Calculated properties

LDA predicts that rhombohedral GeSe has a calculated band gap of 0.31 eV. Measurements on GeSe (Pnma) find a band gap of 1.13 eV (single crystal, room-temperature absorption). LDA gives CuMgAs (P4/nmm) a calculated band gap of 0.00 eV. GGA-PBE predicts that ZrLi (Pm-3m) has a calculated band gap of 0.00 eV. HSE06@PBE predicts that rhombohedral GeSi₃ (R3m) has a calculated band gap of 1.07 eV. GGA-PBEsol gives rhombohedral B₂AsSb (R3m) (at a pressure of 2 GPa) a calculated band gap of 0.57 eV. HSE06@PBE gives rhombohedral InNaSe₂ (R3̄m) (at a pressure of 4 GPa) a calculated band gap of 1.83 eV. r²SCAN gives CaF2-type Ga₂Pt (-3% biaxial strain parallel to (110)) a calculated band gap of 0.00 eV. When unstrained Ga2Pt (CaF2 type, Fm-3m) is measured, the band gap is 0 eV (a metal, no gap). r²SCAN gives rutile IrO₂ (at a pressure of 4.5 GPa) a calculated band gap of 0.00 eV. Measurements on IrO2 (rutile, P42/mnm) at ambient pressure find a band gap of 0 eV (metallic, no gap). GGA-PBEsol predicts that Nb (-1.5% biaxial strain parallel to (001)) has a calculated band gap of 0.00 eV. As measured, unstrained Nb (Im-3m) has a band gap of 0 eV (a metal, no gap). PW91 gives antifluorite Mg₂Ge (Fm3̄m) a calculated band gap of 0.17 eV. As measured, Mg2Ge (Fm-3m) has a band gap of 0.57 eV (CaF2 type, indirect, optical). GFN1-xTB (tight binding) gives zinc-blende BP (F4̄3m) (+0.5% [111] uniaxial strain) a calculated band gap of 2.07 eV. Experimentally, unstrained BP (F-43m) has a band gap of 2.0 eV (300 K). GGA-PBE gives tetragonal Al₅NbTi₂ (P4/mmm) a calculated band gap of 0.00 eV. optB86b-vdW predicts that zinc-blende AlP (at a pressure of 6 GPa) has a calculated band gap of 1.49 eV. Experiment gives AlP (F-43m) at ambient pressure a band gap of 2.45 eV (300 K, indirect). r2SCAN0 gives rhombohedral TlNaO₂ (R3̄m) a calculated band gap of 2.78 eV. GGA-PBEsol predicts that WMoN2 (P-6m2) (on the lattice of TiMoN2) has a calculated band gap of 0.00 eV. HSEsol predicts that AlSb (-3% [110] uniaxial strain) has a calculated band gap of 1.49 eV. As measured, unstrained AlSb (zincblende, F-43m) has a band gap of 1.63 eV.